Calculated properties

1. Sc2AgTiN4 (P-6m2), -1.5% biaxial strain parallel to (0001): PBEsol atomic volume 12.5 Å3/atom
2. LiMnOS (R3m), under 8 GPa: PBEsol atomic volume 10.2 Å3/atom
3. Ga2B2N3P (Pmm2), under 2 GPa: rev-vdW-DF2 atomic volume 12.5 Å3/atom
4. Ti6CN5 (C2/m), -1.5% biaxial strain parallel to (001): GFN1-xTB (tight binding) atomic volume 9.2 Å3/atom
5. Cu3Au-type PdCu3, +2% biaxial strain parallel to (111): PBEsol atomic volume 12.5 Å3/atom; vs measured: unstrained PdCu3 (Pm-3m): volume = 12.56 Å³/atom (diffraction)
6. Mg4MnO5 (R-3m), +1.6% uniaxial deformation along [0001]: MACE-MPA-0 (machine-learned potential) atomic volume 10.2 Å3/atom
7. CsYHf2O6 (P4/mmm): MACE-MPA-0 (machine-learned potential) atomic volume 14.2 Å3/atom
8. LuY2O4Cl (P4/mmm), under 3 GPa: PBE atomic volume 15.9 Å3/atom
9. WMoO6 (Pm), +1% biaxial strain parallel to (001): rev-vdW-DF2 atomic volume 12.8 Å3/atom
10. TaTiSi2 (Cmmm): PBE atomic volume 15.4 Å3/atom
11. Pt5Ge2Si3 (C2/m): MACE-MPA-0 (machine-learned potential) atomic volume 16.5 Å3/atom
12. CuZn4 (C2/m), +2% uniaxial strain along [100]: MACE-MPA-0 (machine-learned potential) atomic volume 14.1 Å3/atom
13. In4AsSb3 (P-4m2): SevenNet-l3i5 (machine-learned potential) atomic volume 34.8 Å3/atom
14. Si3GeN4SeO (P1), +1.5% biaxial strain parallel to (100): r2SCAN atomic volume 13.4 Å3/atom
15. CsCl-type RbI (Pm-3m), +1% biaxial strain in the (001) plane: PBEsol atomic volume 41.9 Å3/atom; vs measured: unstrained RbI (Fm-3m): volume = 49.21 Å³/atom (diffraction)
16. Cd3SeTe2 (P3m1), P3m1 order with 17% unlike pairs: PET-OMAD-S+D3(BJ) (machine-learned potential) atomic volume 31.0 Å3/atom